{"formula": "PbSiN2", "sg": "P3m1", "xc": "MACE-MPA-0+D3(BJ) (machine-learned potential)", "remark": "doubtful: the cell is unstable against strain in DFT", "C11 [GPa]": 191.9, "C12 [GPa]": 70.54, "C13 [GPa]": 7.05, "C33 [GPa]": 19.71, "C44 [GPa]": -2.19}
{"formula": "hcp zirconium", "xc": "GGA-PBE", "remark": "without LO-TO splitting", "highest Γ-point phonon frequency [cm⁻¹]": 150}
{"formula": "rhombohedral Sc2CN", "sg": "R-3m", "xc": "GGA-PBE", "lattice parameter along the a axis [Å]": 3.207, "lattice constant c [Å]": 16.38, "mass density [g/cm^3]": 3.959, "mean nearest-neighbour distance [Å]": 2.281}
{"formula": "cubic Pb2RuLi", "sg": "Fm-3m", "xc": "GGA-PBEsol", "Debye temperature from elastic wave velocities [K]": 156.5}
{"formula": "zinc-blende AlAs", "sg": "F-43m", "xc": "LAK", "volume [Å³/atom]": 24, "measured": "volume 22.67 Å³/atom (diffraction)"}
{"formula": "hexagonal RhTi", "sg": "P-6m2", "xc": "WC", "mean density of states in a window of roughly ±0.2 eV centred on E_F [states/eV per atom]": 1.447, "average Fermi velocity [10⁵ m/s]": 2.672}
{"formula": "hexagonal CuNi", "sg": "P-6m2", "xc": "DFT-LDA", "average Fermi velocity [10⁵ m/s]": 3.639}
{"formula": "trigonal CdCrSTe", "sg": "P3m1", "xc": "GGA-PBE", "total magnetic moment per atom [Bohr magnetons per atom]": 0.9}
{"formula": "tetragonal HZO", "sg": "P-4m2", "xc": "HSE06@PBE", "calculated VBM–CBM gap [eV]": 6.3}
{"formula": "beta-Si3N4", "sg": "P63/m", "case": "+1% biaxial strain in the (10-10) plane", "xc": "SevenNet-0+D3(BJ) (machine-learned potential)", "volume [Å³/atom]": 11, "measured": "unstrained Si3N4 (P63/m): volume 10.39 Å³/atom (150 K, diffraction)"}
{"formula": "La3FeAl2O9", "sg": "P4/mmm", "case": "at 12 GPa", "xc": "DFT-LDA", "remark": "doubtful: the k-mesh, or the interpolation on it, may be too coarse", "highest spin moment of any atom [Bohr magnetons]": 2.251}
{"formula": "W6Mo", "sg": "Fmmm", "xc": "GFN1-xTB (tight binding)", "G_Hill [GPa]": 124.3, "polycrystalline Young's modulus (Hill) [GPa]": 318.8, "Poisson's ratio ν_H in the Hill approximation": 0.282, "v_L (polycrystal) [km/s]": 4.988, "v_t (polycrystal) [km/s]": 2.749, "Debye temperature from elastic wave velocities [K]": 352.8}
{"formula": "monoclinic AlIn2As3", "sg": "Pm", "case": "under uniaxial strain of +2.4% in the [100] direction, other dimensions fixed", "xc": "r²SCAN", "electron effective mass [m0]": 0.05}
{"formula": "Mo3S4Te2", "case": "2D sheet, uniaxial Δa/a_0 = -0.8%, with a the shortest lattice vector", "xc": "GGA-PBEsol", "remark": "doubtful", "ionization potential [eV]": 4.9}
{"formula": "InAl3PAs3", "sg": "Pm", "xc": "GGA-PBEsol", "hole effective mass (harmonic mean over directions) [m0]": 0.230}
{"formula": "rhombohedral FeBi2LaO6", "sg": "R3", "case": "at 5 GPa", "xc": "LAK", "highest spin moment of any atom [Bohr magnetons]": 4.114}
{"formula": "hexagonal VMoS4", "sg": "P-6m2", "xc": "PBE+D3(BJ)", "lattice parameter along the a axis [Å]": 3.147, "lattice constant c [Å]": 11.82, "mass density [g/cm^3]": 4.505, "mean nearest-neighbour distance [Å]": 2.372}
{"formula": "hexagonal AgBSi", "sg": "P63/mmc", "xc": "GGA-PBEsol", "volume [Å³/atom]": 14}
{"formula": "HfWRu2", "sg": "Pmmm", "xc": "SevenNet-l3i5 (machine-learned potential)", "volume [Å³/atom]": 16}
{"formula": "WS2", "sg": "P63/mmc", "case": "-2% biaxial strain in the (0001) plane", "xc": "GGA-PBE", "calculated min. direct gap [eV]": 2.141, "measured": "unstrained WS2 (P63/mmc): smallest direct gap 1.97 eV (spectroscopic ellipsometry)"}
{"formula": "tetragonal La3Si2", "sg": "P4/mbm", "case": "at 2 GPa", "xc": "SevenNet-l3i5 (machine-learned potential)", "volume [Å³/atom]": 27}
{"formula": "tetragonal Bi2SnSr", "sg": "I4/mmm", "case": "uniaxially strained by +1.6% along [110]", "xc": "GGA-PBE", "volume [Å³/atom]": 32}
{"formula": "Ta2W3MoN6", "sg": "P3m1", "case": "+3% biaxial strain in the (11-20) plane", "xc": "PET-OMat-S (machine-learned potential)", "volume [Å³/atom]": 13}
{"formula": "cubic Bi4Co3Nd3", "sg": "I-43d", "xc": "GGA-PBE", "lattice parameter along the a axis [Å]": 9.892}